Computed values

At the DFT (PBEsol) level, the (010) surface plane of ZrKSe2F (P21/m) (7.7 Å thick) shows a calculated min. direct gap of 1.934 eV. According to hybrid DFT (HSE06), zircon-type scandium orthoarsenate (I41/amd) has a calculated min. direct gap of 5.848 eV. According to DFT (r2SCAN), CdFrP (P4/nmm) has a calculated min. direct gap of 0.713 eV. At the hybrid DFT (HSE06) level, the (010) surface plane of Sc2YLaO6 (Pmn21) (11.5 Å thick) shows a calculated min. direct gap of 4.804 eV. At the hybrid DFT (HSE06) level, the (010) surface plane of strontium disulfide (C2/c) (11.2 Å thick) shows a calculated min. direct gap of 2.395 eV. At the HISS level, a (100) film of PdF4 (about 12 Å thick) shows a calculated min. direct gap of 2.309 eV. According to HISS+SOC, Al2Ga3As3Sb2 (Cm) has a calculated min. direct gap of 1.651 eV. According to r2SCAN+rVV10, the (110) surface plane of anhydrous magnesium sulfate (I41/amd) (11.6 Å thick) has a calculated min. direct gap of 6.020 eV. At the hybrid DFT (HSE06) level, the (11-20) surface plane of zinc fluorotitanate (R-3) (13.3 Å thick) shows a calculated min. direct gap of 4.081 eV. According to hybrid DFT (HSE06), the (11-20) surface plane of PdLiRbF6 (P312) (7.9 Å thick) has a calculated min. direct gap of 0.851 eV. At the DFT (r2SCAN) level, the (100) surface plane of NbZrNO3 (P21) (10.0 Å thick) shows a calculated min. direct gap of 2.966 eV. According to HSE12s, CsO (Cmce) has a calculated min. direct gap of 3.320 eV. At the EV93 level, the (11-20) surface of Cs2KI3 (P-3m1) (7.9 Å film) shows a calculated min. direct gap of 3.043 eV. At the r2SCAN+rVV10 level, a 2D form of AlB2N3 (P63/mcm) (3 monolayers) shows a calculated min. direct gap of 3.818 eV. According to TASK, the (111) surface plane of dipotassium polonide (Fm-3m) (14.3 Å thick) (remark: doubtful: the result may have an error that comes from the set-up or the analysis) has a calculated min. direct gap of 3.390 eV. At the sX-LDA level, a slab model of the (100) surface of ordered Cd0.6Zn0.4S (around 8 Å thick, {110} surface in the parent cubic setting, substitutional Se on the outermost S sites) shows a calculated min. direct gap of 2.370 eV. According to TM, a 2D form of PtTeSe4 (P-1) (2 monolayers) has a calculated min. direct gap of 0.589 eV. At the rVV10 level, a sheet of α-ZrNCl (Pmmn) (1 layer) shows a calculated min. direct gap of 1.902 eV. In experiments on bulk ZrNCl (R-3m), the smallest direct gap is 3.4 eV (at an unstated temperature, by optical absorption). According to SOGGA, a 2D form of PbInClI2 (Cmcm) (1L) has a calculated min. direct gap of 2.363 eV. At the HSEsol level, the (010) surface plane of ordered Ba0.5Ca0.5O (Pnma) (7.3 Å thick) shows a calculated min. direct gap of 2.625 eV. According to N12-SX, the (100) surface plane of PoGa2Se4 (I4/m) (7.5 Å thick) has a calculated min. direct gap of 2.380 eV. According to MGGAC, a sheet of Hf2S3Se (P21/m) (1 layer) has a calculated min. direct gap of 1.628 eV. According to hybrid DFT (HSE06), the (100) surface plane of BaCs2I4 (C2/m) (13.4 Å thick) has a calculated min. direct gap of 4.702 eV. At the hybrid DFT (HSE06) level, the (101) surface plane of TaMgN2 (I41/amd) (3.8 Å thick) shows a calculated min. direct gap of 0.904 eV.